DFT results

Sc4SiGeS2 (I-4m2) by DFT-r2SCAN -> density of states N(E) averaged over approximately E_F ± 0.2 eV 0.169 states/eV per atom
moganite (SiO2) (C2/c), (100)-plane biaxial strain: +3% by PET-OMat-S (machine-learned potential) (remark: doubtful) -> average volume per atom 14.5 Å³ per atom [measured: unstrained SiO2 (C2/c): volume 12.67 Å³/atom (298 K, diffraction)]
La2CoGaSb (P4/mmm) by DFT-PBEsol -> average volume per atom 24.6 Å³ per atom
IrPt3 (Pmmm) by DFT-PBEsol -> formation enthalpy 0.06 eV atom⁻¹
wurtz-stannite Ag2CdSiS4, (010)-plane biaxial strain: -0.8% by DFT-HSE06 -> average volume per atom 22.3 Å³ per atom
FePt2Sb (I4/mmm), cell parameters taken from FeRh2Sb by DFT-PBEsol -> density of states N(E) averaged over approximately E_F ± 0.2 eV 1.128 states/eV per atom, Fermi-surface average of v_F 2.718 10⁵ m/s, spin polarization near the Fermi level -34.14 %, maximum spin magnetic moment on a single atom 2.617 μ_B
TaAu4 (C2/m), cell parameters taken from VAu4 by vdW-DF-C09 -> density of states N(E) averaged over approximately E_F ± 0.4 eV 0.691 states/eV per atom
In3PAs2 (P3m1) by rev-vdW-DF2 -> average volume per atom 28.1 Å³ per atom
LaSi2Sb (P4/mmm) by DFT-r2SCAN -> max. Γ phonon freq. (computed cell) 219.7 cm-1
In2GeI4 (C2/m) by BEEF-vdW -> m_e* 0.20 m₀
Ba3OS2 (P-3m1), +1.6% [1-100] uniaxial strain by mBEEF -> average volume per atom 29.2 Å³ per atom
TaCu (Pmmn) by SCAN+rVV10 (remark: doubtful: it includes the strain energy of another functional's geometry) -> formation enthalpy 0.10 eV atom⁻¹
AgCuCdGeS4 (I-4) by DFT-HSE06 -> theoretical lowest direct bandgap 1.552 eV, hole effective mass (harmonic mean over directions) 0.443 m₀
ZrPd2Al (Fm-3m), cell parameters taken from ZrPd2In by HSE12 (remark: without LO-TO splitting) -> top zone-centre optical mode 206 cm-1
AlSiTe3 (P-31m), cell parameters taken from InSiTe3 by DFT-HSE06 -> theoretical lowest direct bandgap 1.873 eV
rock-salt HfN (Fm-3m), -1.2% [111] uniaxial strain by DFT-HSE06 -> theoretical bandgap 0.00 eV [measured: unstrained HfN (Fm-3m): band gap 0 eV (a metal, no gap)]
Fr2RhF5 (P4/mmm), (001)-plane biaxial strain: -2% by DFT-r2SCAN -> a-axis length 6.621 Å, unit cell dimension c 4.087 Å, theoretical density 5.969 g/cm³, mean nearest-neighbour (NN) spacing 2.273 Å, shortest center-to-vertex distance in the Rh coordination polyhedron 1.977 Å, distance from rhodium to the furthest atom in its first coordination sphere 2.043 Å
RbSnAs (R3m) by DFT-r2SCAN -> theoretical density 4.553 g/cm³, mean nearest-neighbour (NN) spacing 2.994 Å, a-axis length 4.147 Å, unit cell dimension c 20.50 Å, avg. NN distance at the Rb site (14 neighbors) 3.926 Å
Nb5VN3 (Cm) by DFT-PBEsol -> bulk modulus B 275 GPa
Ga3AlP2As2 (R3m), (11-20)-plane biaxial strain: +2% by DFT (LDA) -> E(ε) − E(0) 8.955 meV/atom, mean in-plane stress (negative in compression) 3.341 GPa
Mg5Se2Te3 (I-4m2) by DFT-PBEsol (remark: without LO-TO splitting) -> top zone-centre optical mode 296 cm-1
Ba2Mg4P2SbAs (I4mm) by DFT-PBEsol -> lowest zone-centre optic mode frequency (negative when imaginary) 60.71 cm-1
Zn2STe (R3m), +1.8% shear strain between [0001] and [1-100] by DFT-HSE06 -> lowest zone-centre optic mode frequency (negative when imaginary) 37.25 cm-1
PdNiF6 (R-3), under +0.75% shear between [0001] and [11-20] by DFT-HSE06 -> maximum spin magnetic moment on a single atom 1.794 μ_B, E(ε) − E(0) 0.109 meV/atom, shearing stress 0.386 GPa
MgCN2 (R-3m) by PET-OMat-S (machine-learned potential) -> average volume per atom 11.2 Å³ per atom
Ba2InBiO6 (Fm-3m) by DFT-HSE06 -> average volume per atom 15.0 Å³ per atom
RhPI2 (P3m1) by HSE06+D3(BJ) -> theoretical bandgap 0.32 eV
Zr2SSe2Te (P3m1), cell parameters taken from Ge2SSe2Te by rev-vdW-DF2 -> theoretical bandgap 0.00 eV
Cr2Ni (Fd-3m), cell parameters taken from Cr2Ir by PET-OMat-S (machine-learned potential) -> lowest zone-centre optic mode frequency (negative when imaginary) 108.8 cm-1
InGaSe2 (P3m1), 1.5 GPa by r2SCAN+D4 -> average volume per atom 25.8 Å³ per atom
Mg2Cd2HgTe5 (R3m), 1.5 GPa by DFT-HSE06 -> theoretical lowest direct bandgap 1.395 eV
ZrPtSe3Te (P3m1) by r2SCAN+rVV10 -> a-axis length 3.821 Å, unit cell dimension c 11.82 Å, theoretical density 7.232 g/cm³, mean nearest-neighbour (NN) spacing 2.642 Å